First-principles data

Calculations on YVCo₃ (space group Pmmn, orthorhombic) (spin-restricted) with r2SCAN meta-GGA yield a volume of 14.4 Å³/atom.
With r2SCAN meta-GGA, we obtain for MnFe₂Ir (space group Amm2, orthorhombic) a shear modulus of 96 GPa and a Young's modulus of 247 GPa.
With r²SCAN+rVV10, we obtain for GeSeS (space group I2₁2₁2₁, orthorhombic) a density of 4.03 g/cm³, an energy above competing phases of 4 meV/atom and a cohesive energy of 3.63 eV/atom. When GeSeS (β) is measured, the density is 3.6 g/cm³ (after shock compression).
With r²SCAN+U, we obtain for Cs₂Cu₃SbF₁₁ (space group Pm, monoclinic) a net moment of 0.00 μB/atom.
Calculations on Na₂Mn(SO₄)₂ (space group C2/c, monoclinic) with r²SCAN+U yield a volume of 12.2 Å³/atom.
Calculations on Pd₂NiIn (space group Fm3̄m, cubic) with DFT (PBEsol) yield a density of 10.90 g/cm³ and a states at Fermi level of 0.59 per eV per atom.
Calculations on α-RbN3 (space group I4/mcm) with r2SCAN meta-GGA yield an energy of formation of -0.18 eV/atom. As measured, it has a formation enthalpy of -0.4184 kJ/mol (298 K, tabulated standard enthalpy of formation).
With r2SCAN meta-GGA, we obtain for the (10-11) surface of ScZr2O3 (space group P-62m) a surface energy of 1.42 J/m2.
With r2SCAN meta-GGA, we obtain for PrMn₂Si₂ (space group I4/mmm, tetragonal) (remark: 4f moments left out) a largest atomic moment of 3.46 μB, a magnetisation of 0.00 T, a size of the spin polarisation at Fermi level of 0.00 % and a lead of parallel spins over the best other order of -89 meV per magnetic atom.
Calculations on HfTiN (space group Cmmm, orthorhombic) with PBEsol+DMFT at 600 K with a fixed double counting, paramagnetic yield a paramagnet's gap by DMFT of 0.0 eV, a mass enhancement by DMFT of 1.10, an electronic heat capacity coefficient γ by DMFT, per formula unit of 3.7 mJ/(mol K²), a largest instantaneous local moment along one axis by DMFT of 1.56 μB and a paramagnet's largest lasting local moment along one axis by DMFT of 0.08 μB.
With r2SCAN meta-GGA, we obtain for ScGa₅As (space group Cmcm, orthorhombic) a volume of 20.2 Å³/atom.
Calculations on Ni₂AlZr₂N₅ (space group I4/mmm, tetragonal) with r2SCAN meta-GGA yield an energy of formation of -0.90 eV/atom.
With r²SCAN+rVV10, we obtain for BiAl₂O₅ (space group Pnma, orthorhombic) a density of 6.73 g/cm³, an energy above competing phases of 66 meV/atom, a cohesive energy of 5.52 eV/atom and a states at Fermi level of 0.10 per eV per atom.
Calculations on MnInGaAlO₆ (space group P3m1, trigonal) with HSE06 hybrid DFT yield an energy of formation of -2.07 eV/atom.
Calculations on In₂SiS₅ (space group P2₁/c, monoclinic) with r²SCAN+rVV10 yield a calculated band gap of 1.89 eV.
With r2SCAN meta-GGA, we obtain for rock-salt ScSb (space group Fm-3m) a density of 5.44 g/cm³, an energy above competing phases of -209 meV/atom, a cohesive energy of 4.41 eV/atom and a states at Fermi level of 0.14 per eV per atom. Experimentally, it has a cohesive energy of 774 kJ/mol (heats of formation).
With r2SCAN meta-GGA, we obtain for the (010) surface of LaFeO₃ (space group Cmcm, orthorhombic) a surface energy of 0.88 J/m2.
With r2SCAN meta-GGA, we obtain for Nb₃NiSi₂ (space group I4/mcm, tetragonal) a density of 7.25 g/cm³, an energy above competing phases of 155 meV/atom, a cohesive energy of 6.11 eV/atom and a states at Fermi level of 0.62 per eV per atom.
With the learned potential PET-MAD, at its own relaxed structure and not DFT's, we obtain for Hf₂Al₅Si₃ (space group Cmcm, orthorhombic) a volume in a learned potential, at its own relaxed structure of 18.06 Å³ per atom, a formation energy in a learned potential, at its own relaxed structures of -0.206 eV per atom and an energy above rivals in a learned potential, at its own relaxed structures of 140 meV per atom.
With r2SCAN meta-GGA, we obtain for TiCr₂In (space group P4/nmm, tetragonal) an energy above competing phases of 134 meV/atom and a states at Fermi level of 0.49 per eV per atom.
With r²SCAN+rVV10, we obtain for FeScAlCrTe₆ (space group P3̄1c, trigonal) a density of 5.98 g/cm³, an energy above competing phases of 109 meV/atom, a cohesive energy of 3.69 eV/atom and a states at Fermi level of 0.15 per eV per atom.
With r²SCAN+rVV10, we obtain for B₆As (space group Pmna, orthorhombic) a net moment of 0.00 μB/atom.
Calculations on Pd3SnO5 (space group C2/c) (no spin) with r²SCAN+rVV10 yield a density of 7.69 g/cm³ and a cohesive energy of 4.30 eV/atom.
Calculations on Fe₂SiO₄(PO₄) (space group Pmma, orthorhombic) with r²SCAN+U yield an energy of formation of -2.10 eV/atom.
With r2SCAN meta-GGA, we obtain for Au₂AgGa (space group P4̄m2, tetragonal) a volume of 17.9 Å³/atom.
With r2SCAN meta-GGA, we obtain for Co₄ZnAl₃ (space group Im3̄m, cubic) an energy of formation of -0.37 eV/atom.
Calculations on Ru₄As₃ (space group Pnma, orthorhombic) with r2SCAN meta-GGA yield a density of 9.73 g/cm³, an energy above competing phases of 137 meV/atom, a cohesive energy of 4.98 eV/atom and a states at Fermi level of 0.85 per eV per atom.
Calculations on PtSe (space group R3̄m, rhombohedral) with r2SCAN meta-GGA yield a bulk modulus of 57 GPa.
With r²SCAN+rVV10, we obtain for NbCuSiSb (space group P4/nmm, tetragonal) an energy of formation of -0.26 eV/atom.
Calculations on Sc₂Ti₂O₇ (space group C2/m, monoclinic) with AFQMC on cohesion (against r²SCAN) yield a correction by AFQMC to the cohesive energy of -0.12 eV per atom.
Calculations on Zr₅Sb₄ (space group P6₃/mcm, hexagonal) with DFT (PBEsol) yield an energy of formation of -0.77 eV/atom.
Calculations on SrCuZnF₇ (space group P2₁, monoclinic) with r2SCAN meta-GGA yield a net moment of 0.00 μB/atom.